Calculated properties

PuTiCl6 in C2/m, #12
functional: r2SCAN+U+rVV10
calculated band gap: 0.79 eV

iron sulfarsenide in P2_1/c, #14
functional: GW (G0W0@r2SCAN)
calculated band gap: 0.88 eV
measured: band gap 0.78 eV

C16H12O2 in P2_1, #4
functional: hybrid DFT (HSE06)
calculated band gap: 3.36 eV

AgHf(BO3)2 in C2/c
functional: hybrid DFT (HSE06)
calculated band gap: 1.82 eV

KTl(BH4)2 in R-3m
functional: hybrid DFT (HSE06)
calculated band gap: 5.37 eV

CaSn3I8 in R-3m, #166
functional: r2SCAN+rVV10
calculated band gap: 2.09 eV

C18H6Mn3O12 in P2_1/c, #14
functional: hybrid DFT (HSE06)
calculated band gap: 3.09 eV

ordered GeSe0.5S0.5 in P2_1/m, #11
functional: GW (G0W0@r2SCAN)
calculated band gap: 1.72 eV
measured: GeSe0.5S0.5 (alloy, Pnma): band gap 1.28 eV (optical absorption)

Ba2Pd4Zn3Sn in P-4m2, #115
functional: DFT (r2SCAN)
calculated band gap: 0.00 eV

Cs3AuSe2 in R-3c, #167
functional: hybrid DFT (HSE06)
calculated band gap: 2.86 eV

C12H24CdCl6N4O2 in P-1, #2
functional: hybrid DFT (HSE06)
calculated band gap: 3.87 eV

RaBi2O4 in C2/m, #12
functional: hybrid DFT (HSE06)
calculated band gap: 3.69 eV

RbFePdF6 in P312, #149
functional: hybrid DFT (HSE06)
calculated band gap: 4.15 eV

KAg2NpCl8 in P-1, #2
functional: r2SCAN+rVV10
calculated band gap: 0.07 eV

La7AsCl12 in R-3, #148
functional: hybrid DFT (HSE06)
calculated band gap: 0.00 eV

Rb2PbZn2Se4 in C2/m, #12
functional: hybrid DFT (HSE06)
calculated band gap: 2.05 eV

TiFeCo6 in P4/mmm, #123
functional: hybrid DFT (HSE06)
calculated band gap: 0.00 eV

Ca4Hg3Sb in I4/mmm
functional: DFT (r2SCAN)
calculated band gap: 0.00 eV

Cs2ReI4Br2 in C2/m, #12
functional: r2SCAN+rVV10
calculated band gap: 1.56 eV

Sr2CaSb2 in P-3m1, #164
functional: hybrid DFT (HSE06)
calculated band gap: 0.89 eV

PdSi3P4 in I-42m, #121
functional: hybrid DFT (HSE06)
calculated band gap: 0.91 eV

Nb3V2W4 in P-3m1, #164
functional: DFT (r2SCAN)
calculated band gap: 0.00 eV

Ta3O6N in Cm
functional: hybrid DFT (HSE06)
calculated band gap: 3.36 eV

Cs2Ag2SrBr6 in C2/m
functional: hybrid DFT (HSE06)
calculated band gap: 3.81 eV

YPSe3S in P-1, #2
functional: r2SCAN+rVV10
calculated band gap: 1.79 eV

C9H11NO3S in P-1, #2
functional: hybrid DFT (HSE06)
calculated band gap: 3.23 eV

GeMoO4 in I4_1md, #109
functional: GW (G0W0@HSE06)
calculated band gap: 0.86 eV

NaAgC2 in P4/mmm, #123
functional: hybrid DFT (HSE06)
calculated band gap: 1.92 eV

SrPtNpO6 in P-31c, #163
functional: hybrid DFT (HSE06)
calculated band gap: 2.93 eV

BaAu2Bi2 in I4/mmm
functional: r2SCAN+rVV10
calculated band gap: 0.00 eV

TlAuI6 in P-1
functional: r2SCAN+rVV10
calculated band gap: 0.73 eV

Ca2MnCu3As4 in P-4m2, #115
functional: hybrid DFT (HSE06)
calculated band gap: 0.00 eV